DFT results

crystal  space group  experimental value  theory  mean atomic volume [Å³/atom]
Ba4Mg4Bi2SbAsH4  Pm  -  PET-OMAD-S (machine-learned potential)  24
Au3Cu  R-3m  Au3Cu (Pm-3m): volume = 15.76 Å³/atom (diffraction)  DFT-r2SCAN  16
Y3Sc7  C2/m  -  PET-MAD-S 1.6 (machine-learned potential)  28
BeAg2Cl4  I-42m  -  DFT-r2SCAN  26